{"compound": "tetragonal MgFe2O4", "space_group": "I41/amd, #141", "method": "DFT-PBEsol", "formation energy [eV per atom]": -1.7, "measured": "MgFe2O4 (alloy, Fd-3m): formation enthalpy -1441 kJ/mol (298.15 K, assessed experimental thermochemistry)"}
{"compound": "NbTiS4", "system": "2D sheet", "method": "MACE-MPA-0 (machine-learned potential)", "lowest optical phonon at the zone centre (negative if imaginary) [cm⁻¹]": 109.7}
{"compound": "tetragonal Sr3Ti2SnO9", "space_group": "P4/mmm, #123", "system": "+4.5% (001) biaxial strain", "method": "rigid-ion Morse (force field)", "volume [Å³ per atom]": 13}
{"compound": "rhombohedral InGaSe2", "space_group": "R3m, #160", "system": "-1.6% (0001) biaxial strain", "method": "DFT (LDA)", "lowest optical phonon at the zone centre (negative if imaginary) [cm⁻¹]": 47.48}
{"compound": "SiAl2", "space_group": "I4/mmm", "method": "LAK", "remark": "doubtful", "mean Fermi velocity [10⁵ m/s]": 13.07}
{"compound": "tetragonal LaEuP2O8", "space_group": "I-4m2, #119", "system": "-2% (110) biaxial strain", "method": "DFT-PBEsol", "lattice constant a [Å]": 7.158, "lattice constant c [Å]": 6.091, "density [g/cm³]": 5.123, "mean distance to the nearest neighbour [Å]": 1.694, "shortest distance from O to its first shell of neighbours [Å]": 1.546, "longest distance from O to its first shell of neighbours [Å]": 1.550}
{"compound": "AlAs", "system": "(001)-plane biaxial strain: -3%, cell clamped out of plane", "method": "LAK", "lowest optical phonon at the zone centre (negative if imaginary) [cm⁻¹]": 386.6}
{"compound": "rhombohedral SnGe7Si2", "space_group": "R3m, #160", "system": "+1.5% (0001) biaxial strain", "method": "PET-OMat-S (machine-learned potential)", "energy relative to the unstrained cell [meV/atom]": 4.441, "mean in-plane stress, positive in tension [GPa]": 1.906}
{"compound": "rhombohedral Mg4ZnO5", "space_group": "R-3m, #166", "method": "vdW-DF", "hole mass (harmonic mean over directions) [m_e]": 1.212}
{"compound": "cubic CuS2", "space_group": "Pa-3, #205", "system": "-2% axial strain in the [111] direction", "method": "DFT-r2SCAN", "volume [Å³ per atom]": 16, "measured": "unstrained CuS2 (Pa-3): volume 16.17 Å³/atom (diffraction)"}
{"compound": "fluorite-type SiO2", "space_group": "Fm-3m, #225", "method": "DFT-PBEsol", "lowest optical phonon at the zone centre (negative if imaginary) [cm⁻¹]": 286.8, "mean electronic relative permittivity": 4.356, "measured": "SiO2 (α-quartz, P3121): electronic permittivity 2.4"}
{"compound": "tetragonal CoPdPt2Ge2Si2", "space_group": "I4mm, #107", "system": "+1% (001) biaxial strain", "method": "PW91", "density of states within about 0.2 eV of the Fermi level [states/eV per atom]": 0.216}
{"compound": "monoclinic Pd2GeSi", "space_group": "P21/m, #11", "system": "shear strain of +4.5% between the [001] and [100] directions", "method": "rSCAN", "calculated band gap [eV]": 0.0}
{"compound": "tetragonal BaNbO2S", "space_group": "P4/mmm, #123", "method": "MACE-MPA-0 (machine-learned potential)", "bulk modulus [GPa]": 115}
{"compound": "monoclinic SnGeSi10", "space_group": "Cm, #8", "system": "-2.4% (010) biaxial strain", "method": "MACE-MPA-0 (machine-learned potential)", "energy relative to the unstrained cell [meV/atom]": 12.93, "mean in-plane stress, positive in tension [GPa]": -3.981}
{"compound": "tetragonal CuZn5O6", "space_group": "P-4m2, #115", "method": "DFT-PBE", "volume [Å³ per atom]": 12}